Calculated properties

Crystal  Symmetry  Method  Remark  Result  observed
Ru(10-10) on top of B6O(10-11), fit 2  -  r²SCAN+rVV10  this method failed a lab check: work of separation  work of separation 3.96 J/m²  -
Fm-3m CaS(100) on Pa-3 RuTe2(100)  -  r²SCAN+rVV10 with HSE06 band edges  -  valence offset (film less substrate) -0.104 eV; conduction offset (film less substrate) 2.59 eV  -
Y4C5(010) on top of BeSe(111)A, fit 2  -  r²SCAN+rVV10  this method failed a lab check: work of separation  work of separation 2.13 J/m²  -
P63/mmc Mg(0001) on Pnnm PtGe2(110)  -  r²SCAN+rVV10  -  work of separation 1.50 J/m²; shortest distance across 2.63 Å; contact potential -0.588 eV  -
ThRh3(100) on top of cubic ZnS(110)  -  r²SCAN+rVV10  -  shortest distance across 2.27 Å; interface dipole -0.127 eV  -
Rh2P(110) on top of NbRh3(110)  -  r²SCAN+rVV10  -  work of separation 4.39 J/m²; shortest distance across 2.15 Å; contact potential 0.806 eV  -
Ta2Be3Ge  P6_3/mmc  r2SCAN  -  energy of formation -0.3 eV per atom  -
Ti4Fe2O  Fd-3m  r2SCAN  -  volume 13 Å³ per atom  volume = 12.82 Å³/atom (diffraction)
ScAl3(100)/SnF4(001) stack  -  r²SCAN+rVV10 with HSE06 band edges  this method failed a lab check: a barrier's change between two metals on one substrate  electron barrier 0.00975 eV; hole barrier 5.53 eV  -
Fm-3m Ca(100) on P4/nmm WO3(001)  -  r²SCAN+rVV10  -  shortest distance across 2.24 Å; interface dipole -3.12 eV  -
Al2O3(01−12) (corundum type) covered by Pt(001)  -  r²SCAN+rVV10  this method failed a lab check: a work of adhesion's change between two substrates  work of separation 1.47 J/m²; work of adhesion (at most twice the metal's surface energy) 1.47 J/m²; contact angle 114 degrees  Pt on Al2O3 (α): work of adhesion = 2.16 J/m² ((0001) face, liquid metal, sessile drop)
HfO2(−111) (baddeleyite type) covered by Fe(110)  -  r²SCAN+rVV10  this method failed a lab check: a work of adhesion's change between two substrates  work of separation 1.69 J/m²; work of adhesion (at most twice the metal's surface energy) 1.69 J/m²; contact angle 114 degrees  -
Pm-3m LuMg(100) on Fm-3m NaCl(100)  -  r²SCAN+rVV10 with HSE06 band edges  this method failed a lab check: a barrier's change between two metals on one substrate  electron barrier 0.827 eV; hole barrier 5.86 eV  -
Ni5ZnGa2  Cmmm  r2SCAN  -  energy of formation -0.3 eV per atom  -
Pt(100) on top of SrMoO4(001)  -  r²SCAN+rVV10  -  shortest distance across 2.11 Å; interface dipole 1.46 eV  -
β-Al0.25In0.5Ga1.25O3/β-Al0.75In0.25GaO3 heterostructure on a (010) β-Al0.25In0.25Ga1.5O3 substrate  -  a dielectric-dependent hybrid+SOC  -  electron barrier from the first layer into the second 0.760 eV; calculated first layer's gap 4.57 eV; calculated second layer's gap 5.46 eV  -
V(110) on La-ended La2SiO5(010) (X1 oxyorthosilicate structure)  -  r²SCAN+rVV10  -  spacing 1.25 Å  -
Sc6CuSn2  P-62m  r²SCAN+rVV10  -  volume 22 Å³ per atom  -
VW2Co  P4/mmm  PBEsol  -  density 14.57 g/cm³; energy above competing phases 222 meV/atom; states at Fermi level 0.71 per eV per atom  -
Au(111) on top of YNbO4(010)  -  r²SCAN+rVV10  this method failed a lab check: work of separation  work of separation 0.518 J/m²  -
ZnSe(110) on top of ZrOS(110)  -  r²SCAN+rVV10  -  work of separation 1.10 J/m²; shortest distance across 2.32 Å; interface dipole 0.412 eV  -
HfGe2(010) on top of SrO(100)  -  r²SCAN+rVV10  -  shortest distance across 2.21 Å; interface dipole 3.31 eV  -
P63/mmc BN(0001) on P-3m1 HfS2(0001)  -  r²SCAN+rVV10 with HSE06 band edges  -  valence offset (film less substrate) 0.470 eV; conduction offset (film less substrate) 4.14 eV  -
Cmcm HfGe2(001) on P21/c BaO2H2(10-1)  -  r²SCAN+rVV10  this method failed a lab check: work of separation  work of separation 1.06 J/m²  -